Calculated properties

Ir3Ni in P-6m2
functional: DFT (PBEsol)
density: 19.76 g/cm³
mean distance to the nearest neighbour: 2.596 Å
lattice constant a: 2.696 Å
lattice constant c: 8.479 Å
mean distance from the Ir site to its 12 nearest neighbours: 2.675 Å

L10 PdAu in P4/mmm
functional: r2SCAN+rVV10
volume: 16.0 Å³ per atom

hexagonal diamond Si in P63/mmc
functional: vdW-DF-cx
calculated band gap: 0.44 eV
lab value: band gap = 1.2 eV (4-layer polytype, optical transmission)

cubic GaAs, 8 GPa
functional: GW (G0W0 from PBEsol)
calculated smallest direct gap: 2.158 eV
lab value: GaAs (zincblende, F-43m) at ambient pressure: band gap = 1.42 eV (300 K, spectroscopic ellipsometry)

HfW3Al2C2 in P3m1
functional: r2SCAN meta-GGA
elastic constant C33: 341.0 GPa
elastic constant C44: 155.6 GPa
Poisson's ratio (Hill average): 0.245
longitudinal speed of sound in a polycrystal: 5.534 km/s
transverse speed of sound in a polycrystal: 3.214 km/s
elastic Debye temperature: 442.0 K

ordered Ga0.5Al0.5N in P4/mmm
functional: DFT (PBEsol)
elastic constant C33: 402.3 GPa
elastic constant C44: 255.0 GPa
Poisson's ratio (Hill average): 0.201
longitudinal speed of sound in a polycrystal: 9.227 km/s
transverse speed of sound in a polycrystal: 5.642 km/s
elastic Debye temperature: 896.1 K

chalcopyrite ZnGeAs2 in I-42d
functional: HSE06@PBE
calculated band gap: 0.92 eV
lab value: band gap = 1.15 eV

Pb2SnS3 in P-3m1
functional: DFT-LDA
volume: 24.3 Å³ per atom